{"formula": "CaGa2S4 (calcium thiogallate)", "sg": "I422, tetragonal", "xc": "GW (G0W0 from HSE06)", "theoretical Eg^dir [eV]": 4.956, "measured": "CaGa2S4 (orthorhombic, Fddd): band gap 4.2 eV"}
{"formula": "C7H5P", "sg": "Pc, monoclinic", "xc": "HISS", "theoretical Eg^dir [eV]": 4.371}
{"formula": "cubic perovskite lead hafnate", "xc": "HSE06", "theoretical Eg^dir [eV]": 3.476, "measured": "PbHfO3 (perovskite, Pbam): band gap 3.4 eV (optical measurement)"}
{"formula": "InN (indium nitride)", "case": "+1.5% shear, axes [11-20] and [1-100]", "xc": "HSE06", "theoretical Eg^dir [eV]": 0.699, "E_strained − E_unstrained [meV per atom]": 0.671, "shearing stress [GPa]": 0.927, "measured": "unstrained InN (P63mc): band gap 0.7 eV (300 K, direct)"}
{"formula": "SiHBr3", "sg": "P63", "case": "at 2 GPa", "xc": "r2SCANh", "theoretical Eg^dir [eV]": 5.867}
{"formula": "C20H17ClN2O4", "sg": "P1, triclinic", "case": "under an applied pressure of 4 GPa", "xc": "HSE06+D3", "theoretical Eg^dir [eV]": 4.073, "harmonic mean of the directional hole effective masses [mₑ]": 2.403}
{"formula": "C18H12N4", "sg": "P-1", "case": "at 1.5 GPa", "xc": "r2SCAN+D3(BJ)-ATM", "theoretical Eg^dir [eV]": 1.501}
{"formula": "monoclinic yttrium oxide", "case": "+3% isotropic strain within the (010) plane", "xc": "PBEsol", "theoretical Eg^dir [eV]": 4.124, "measured": "unstrained Y2O3 (Ia-3): band gap 5.6 eV (approximate value)"}
{"formula": "InI3 (indium(III) iodide)", "case": "isolated sheet", "xc": "LDA", "theoretical Eg^dir [eV]": 1.831}
{"formula": "3C-aluminum nitride", "case": "+3% shear, axes [110] and [001]", "xc": "r²SCAN", "theoretical Eg^dir [eV]": 4.746, "measured": "AlN (F-43m): smallest direct gap 5.93 eV (film, spectroscopic ellipsometry)"}
{"formula": "ordered Sn0.2Si0.8", "sg": "I-4m2, tetragonal", "case": "-1% isotropic strain within the (001) plane", "xc": "r²SCAN", "theoretical Eg^dir [eV]": 0.410}
{"formula": "C3H3N7S3", "sg": "P-1, triclinic", "xc": "r2SCAN+rVV10", "theoretical Eg^dir [eV]": 0.986}